Formula & Space group & Case & experiment & Theory & Volume per atom [Å^3/atom] \\
\hline
SiO2 & I4/mmm & uniaxially strained by -3% along [100] & unstrained SiO2 (P3221): volume 12.56 Å³/atom (diffraction) & non-SCC DFTB (tight binding) & 16.4 \\
monoclinic Cu2GeS3 & Cc & - & - & PET-OMat-S+D3(BJ) (machine-learned potential) & 18.0 \\
wurtzite InP & P63mc & -1% biaxial strain in the (0001) plane & unstrained InP (F-43m): volume 25.41 Å³/atom (diffraction) & PBE+D3(BJ) & 25.7 \\
Ti3Co3GeSi2 & P-62m & uniaxially strained by +2% along [1-100] & - & PBE & 13.4 \\
ZnSiPAs & P3m1 & - & - & PBEsol & 20.3 \\
Ag2CuSn & P-6m2 & P = 8 GPa & - & PBEsol & 16.3 \\
Sn3SeTe2 & P-3m1 & - & - & PBEsol & 29.4 \\
MgO & Fm-3m & at 20 GPa & MgO (Fm-3m) at ambient pressure: volume 9.35 Å³/atom (300 K, diffraction) & r2SCAN & 8.4 \\
Sc2GaN3 & Cm & - & - & PBEsol & 12.6 \\
InGa4AlN6 & P3m1 & uniaxially strained by -3% along [0001] & - & PET-MAD-S 1.6 (machine-learned potential) & 11.7 \\
Ba2CuTlO5 & P4/mmm & - & volume 15.71 Å³/atom (diffraction) & MACE-MPA-0 (machine-learned potential) & 16.1 \\
stannite Cu2FeSnS4 & - & - & volume 19.91 Å³/atom (diffraction) & PET-OMat-S (machine-learned potential) & 20.0 \\
GeSi5N8 & Pm & uniaxially strained by -1% along [010] & - & PET-OMAD-S (machine-learned potential) & 10.7 \\
HfTiSi2C4 & P3m1 & - & - & vdW-DF-cx & 12.3 \\
Cd2HfSnO6 & P4/m & - & - & MACE-MPA-0 (machine-learned potential) & 12.9 \\
MgTiNi2Bi2 & R3m & - & - & PBEsol & 18.7 \\